Calculated properties

1. B-Ta2O5 (No. 15), at 3 GPa: r²SCAN+rVV10+SOC calculated E_g^dir 3.937 eV; vs measured: Ta2O5 (Amm2) at ambient pressure: band gap 4.0 eV (powder, diffuse reflectance)